Zr2MoGe2 (P4/mbm)
functional: TM
V/N: 18 Å^3/atom

CrV2MoN4 (P3m1)
functional: PET-OMat-S (machine-learned potential)
V/N: 9 Å^3/atom

Bi2Te3 (Pnma)
functional: rev-vdW-DF2
V/N: 35 Å^3/atom
observed: Bi2Te3 (R-3m): volume 33.87 Å³/atom (diffraction)

Zr2Pt2GeSi (R3m)
functional: HSE06
V/N: 19 Å^3/atom

Rb3TiCl6 (R-3)
functional: r²SCAN
V/N: 32 Å^3/atom

Mg2SiGeO6 (C2/m)
functional: LDA
V/N: 9 Å^3/atom

PdAg2 (Pnma)
functional: PBEsol
V/N: 16 Å^3/atom

Sr2AgZn (P4/mmm)
functional: SevenNet-l3i5 (machine-learned potential)
V/N: 31 Å^3/atom

MgCd3S2Te2 (Cm)
functional: r²SCAN
V/N: 29 Å^3/atom

HfZrNbS6 (P312)
functional: rVV10
V/N: 22 Å^3/atom

MgMnP (P4/nmm)
functional: PET-OMat-S (machine-learned potential)
V/N: 14 Å^3/atom

ordered RuSi0.125Ge0.875 (R3)
functional: r²SCAN
V/N: 14 Å^3/atom

CdZn2O3 (Cc)
functional: r²SCAN
V/N: 13 Å^3/atom

B27 TiSi
functional: r²SCAN
V/N: 15 Å^3/atom

Ir4CuAuZn6 (C2/m)
functional: r²SCAN+D3(BJ)
V/N: 13 Å^3/atom

K2Na2PdPtAs4 (C2/m)
functional: MACE-MPA-0 (machine-learned potential)
V/N: 25 Å^3/atom

Sc3Sb2Te (C2/m)
functional: PET-MAD-S 1.6 (machine-learned potential)
V/N: 26 Å^3/atom

Sr2Zn3O5 (Immm)
functional: r²SCAN+D3(BJ)
V/N: 13 Å^3/atom

HfZr2Ru3Co3Al3 (Imm2)
functional: r²SCAN
V/N: 14 Å^3/atom

Hf7ZrSi2C4 (Cm)
functional: PET-MAD-S 1.6 (machine-learned potential)
V/N: 15 Å^3/atom

monoclinic Sr2SiO4
functional: HSE06
V/N: 14 Å^3/atom

NpPt (Cmcm)
functional: PET-OMat-S (machine-learned potential)
V/N: 23 Å^3/atom

LiBa3SrBi3O12 (R-3m)
functional: HSE06
V/N: 15 Å^3/atom

La4N2SSe2 (C2/m)
functional: PET-OMat-S (machine-learned potential)
V/N: 25 Å^3/atom

Rb2Cd2OSeS (P-1)
functional: MACE-MPA-0 (machine-learned potential)
V/N: 27 Å^3/atom

Cs5Na3Te8 (Cm)
functional: PBEsol
remark: doubtful: the cells may differ in a second way, such as a distortion that only some of them made, so their differences needn't come from the stated change
V/N: 40 Å^3/atom

Zr4OsRu3Fe4Sn4 (P-43m)
functional: HISS
V/N: 16 Å^3/atom

Ta3Mo (Immm)
functional: PET-OMat-S (machine-learned potential)
V/N: 18 Å^3/atom

CdZnPbGeAs4 (I-4)
functional: SG4
V/N: 26 Å^3/atom

Nb5MoPt2 (P-4m2)
functional: SevenNet-0 (machine-learned potential)
V/N: 17 Å^3/atom

Ni4CuAl5 (P4/mmm)
functional: MACE-MPA-0 (machine-learned potential)
V/N: 12 Å^3/atom

Ta3NbCo4P4 (Pm)
functional: SOGGA11
V/N: 13 Å^3/atom